{"compound": "Mo2Ru3Cu2Rh", "space_group": "Amm2", "method": "DFT (PBEsol)", "frequency of the lowest Γ-point optical mode (negative values denote imaginary frequencies) [cm-1]": 101.8, "electron-phonon coupling constant λ": 0.436, "average distance an electron travels between collisions at 300 K [nm]": 5.481}
{"compound": "Co-Pt-Al compound CoPtAl₂", "space_group": "#26", "method": "optPBE-vdW", "V/N [A^3/atom]": 14.1}
{"compound": "Ti2Rh6B", "space_group": "Fm-3m", "method": "DFT (PBEsol)", "V/N [A^3/atom]": 13.2}
{"compound": "B11 AuTi", "space_group": "#129", "method": "TM", "D(E) averaged from about 0.2 eV below to about 0.2 eV above EF [states/eV per atom]": 0.511, "mean magnitude of the group velocity on the Fermi surface [10⁵ m/s]": 4.016}
{"compound": "AgSSeY", "space_group": "#160", "system": "same cell size and shape as NaYSSe", "method": "MACE-MPA-0 (machine-learned potential)", "remark": "without LO-TO splitting", "ω_max(Γ) [cm-1]": 218}
{"compound": "NaIrTe2", "space_group": "P-3m1", "method": "DFT (PBEsol)", "remark": "without LO-TO splitting", "ω_max(Γ) [cm-1]": 186}
{"compound": "La-Mg-Ag-In compound LaMgAg₂In₂", "space_group": "#164", "method": "hybrid DFT (HSE06)", "elastic stiffness constant C33 [GPa]": 64.92, "elastic stiffness constant C44 [GPa]": 23.36, "Poisson's ratio (Hill)": 0.329, "vL (polycrystal) [km s⁻¹]": 3.603, "transverse acoustic velocity vT in polycrystalline form [km s⁻¹]": 1.819, "Debye temperature from elastic constants [K]": 210.2}
{"compound": "niobium tantalum vanadium carbide (NbTa₂VC₂)", "space_group": "#6", "method": "r2SCAN-L", "D(E) averaged from about 0.2 eV below to about 0.2 eV above EF [states/eV per atom]": 0.339}
{"compound": "niobium tungsten molybdenum carbide (NbW₄MoC₆)", "space_group": "#187", "method": "PBEsol+SOC", "D(E) averaged from about 0.4 eV below to about 0.4 eV above EF [states/eV per atom]": 0.277}
{"compound": "TiNb2Si2C5", "space_group": "R3m", "system": "on the lattice of HfNb2Si2C5", "method": "hybrid DFT (HSE06)", "D(E) averaged from about 0.2 eV below to about 0.2 eV above EF [states/eV per atom]": 0.284}
{"compound": "θ-dinickel silicide", "method": "DFT (r2SCAN)", "heat of formation [eV per atom]": -0.48, "experiment": "Ni2Si (Pnma): formation enthalpy -141 kJ/mol (thermochemical value of Oelsen and Samson-Himmelstjerna)"}
{"compound": "CoB (cobalt monoboride)", "space_group": "#141", "method": "PBEsol+DMFT", "maximum long-time d-shell magnetic moment in the paramagnetic phase [μ_B]": 0.176, "highest instantaneous on-site magnetic moment of the d electrons [μ_B]": 1.414, "quasiparticle mass renormalization": 1.372}
{"compound": "Hg₄SSeTe₂", "space_group": "#121", "method": "DFT (PBEsol)", "theoretical band gap Eg [eV]": 0.00}
{"compound": "calcium gold fluoride (CaAuF₅)", "space_group": "#2", "system": "-0.5% biaxial strain parallel to (001)", "method": "DFT (r2SCAN)", "static k value": 7.2}
{"compound": "gallium aluminum phosphide (Ga₂AlP₃)", "space_group": "#119", "system": "+0.75% biaxial strain parallel to (001)", "method": "TM", "V/N [A^3/atom]": 20.2}
{"compound": "Bi2Te3-type indium sesquitelluride", "system": "+4.5% strain along the [112̄0] axis, no transverse cell relaxation", "method": "TM", "D(E) averaged from about 0.2 eV below to about 0.2 eV above EF [states/eV per atom]": 0.274}
{"compound": "Ag-Pd-Ni compound Ag₃Pd₅Ni₂", "space_group": "#6", "method": "hybrid DFT (HSE06)", "remark": "doubtful", "formation energy referenced to the R3̄m phases of Pd₄Ni and Ag₄Ni [meV atom⁻¹]": 2.267}
{"compound": "ordered InAs₀.₂₅P₀.₇₅", "space_group": "#8", "method": "DFT (PBEsol)", "V/N [A^3/atom]": 26.1}
{"compound": "Ca-Ir-Pd-Zn compound Ca₂IrPdZn", "space_group": "#8", "method": "optB88-vdW", "D(E) averaged from about 0.4 eV below to about 0.4 eV above EF [states/eV per atom]": 0.379}
{"compound": "barium gold phosphide (BaAuP)", "space_group": "#194", "method": "vdW-DF3-opt2", "V/N [A^3/atom]": 25.6}
{"compound": "hafnium niobium indium carbide (Hf₂NbInC)", "space_group": "#123", "method": "DFT (r2SCAN)", "frequency of the lowest Γ-point optical mode (negative values denote imaginary frequencies) [cm-1]": 99.36}
{"compound": "4H-SiC", "space_group": "P63mc", "system": "-1.5% biaxial strain in the (11-20) plane", "method": "DFT (PBEsol)", "energy relative to the unstrained structure [meV atom⁻¹]": 8.815, "direction-averaged in-plane stress σip (positive for tension) [GPa]": -8.497}
{"compound": "PtPdIn", "space_group": "C2/m", "method": "v2-sregTM", "D(E) averaged from about 0.2 eV below to about 0.2 eV above EF [states/eV per atom]": 0.322}
{"compound": "sodium lutetium oxide (NaLuO₂)", "space_group": "#194", "method": "r2SCAN+D3(BJ)-ATM", "remark": "without LO-TO splitting", "ω_max(Γ) [cm-1]": 524}
{"compound": "niobium ruthenium zinc germanide (NbRu₄Zn₂Ge)", "space_group": "#123", "method": "hybrid DFT (HSE06)", "heat of formation [eV per atom]": -0.38}
{"compound": "nickel copper germanide (NiCuGe)", "space_group": "#38", "method": "DFT (r2SCAN)", "calculated density [g/cm^3]": 7.745, "avg. NN distance rNN [Å]": 2.413, "lattice parameter a [Å]": 4.060, "b-axis lattice constant [Å]": 4.964, "lattice parameter c [Å]": 8.293, "mean first-shell distance at the Ge site [Å]": 2.490}
{"compound": "NbMnFeSn", "space_group": "F-43m", "method": "HISS", "V/N [A^3/atom]": 13.9}
{"compound": "BaAl", "space_group": "Imma", "method": "DFT (PBEsol)", "ρ(300 K) [uOhm cm]": 49.5}
{"compound": "molybdenum tantalum niobium carbide (MoTaNb₂C₂)", "space_group": "#156", "method": "DFT (PBEsol)", "V/N [A^3/atom]": 13.4}
{"compound": "iron manganese boride (FeMn₃B₂)", "space_group": "#42", "system": "+2% biaxial strain parallel to (001)", "method": "HSE12s", "D(E) averaged from about 0.2 eV below to about 0.2 eV above EF [states/eV per atom]": 0.292, "energy relative to the unstrained structure [meV atom⁻¹]": 14.48, "direction-averaged in-plane stress σip (positive for tension) [GPa]": 13.33}
{"compound": "TiIrRhPt", "space_group": "Pmmm", "system": "+1.5% uniaxial strain along [100]", "method": "PET-OMAD-S (machine-learned potential)", "frequency of the lowest Γ-point optical mode (negative values denote imaginary frequencies) [cm-1]": 129.0}
{"compound": "rubidium lithium oxide (RbLiO)", "space_group": "#216", "method": "DFT (PBEsol)", "V/N [A^3/atom]": 18.4, "experiment": "RbLiO (Pnma): volume 17.11 Å³/atom (diffraction)"}